Simulation summary

At the PBEsol level, Ti4SiGeW2C8 (Cm) shows a V/N of 12.4 Å³ per atom. At the PBEsol level, Al4N2PSb (Amm2) shows a V/N of 16.0 Å³ per atom. According to PBEsol, PtGeTe (P213) has a V/N of 20.4 Å³ per atom. According to MACE-MPA-0 (machine-learned potential), Hf2MnFe3 (R-3m) has a V/N of 14.3 Å³ per atom. According to PBEsol, Ti2VSn (P4/mmm) has a V/N of 16.5 Å³ per atom. According to PBEsol, Ca3Ag7Zn2 (R-3m) has a V/N of 20.0 Å³ per atom. At the r2SCAN level, VCr7Fe (Fmm2) shows a V/N of 11.5 Å³ per atom. According to PBEsol, Ag2Al2S2TeSe (P1) has a V/N of 23.6 Å³ per atom. According to MACE-MPA-0 (machine-learned potential), Ba3GeO (I4/mcm) has a V/N of 31.7 Å³ per atom. At the PBEsol level, Ba2MoW5Se6 (Pm) shows a V/N of 21.9 Å³ per atom. According to PBEsol, HfTa3Ge2 (Fmm2) has a V/N of 17.0 Å³ per atom. According to HSEsol, Mg2HgZnS4 (I-42m) has a V/N of 22.1 Å³ per atom. According to r2SCAN+D3(BJ), Ca3Zn2Ge4 (C2/m) has a V/N of 20.7 Å³ per atom. At the HSE06 level, HgC4N2H4Br2 (C2/m) (remark: doubtful: this method may have relaxed the cell to another structure than the given one) shows a V/N of 17.8 Å³ per atom. Experiment gives it a volume of 14.24 Å³/atom (100 K, diffraction). According to PBEsol, Ta5Mo4Ni (P4/mmm) has a V/N of 15.9 Å³ per atom. At the PBEsol level, lanthanum scandium oxide (P-6m2) shows a V/N of 18.3 Å³ per atom. Measurements on LaScO3 (Pnma) find a volume of 13.31 Å³/atom (diffraction).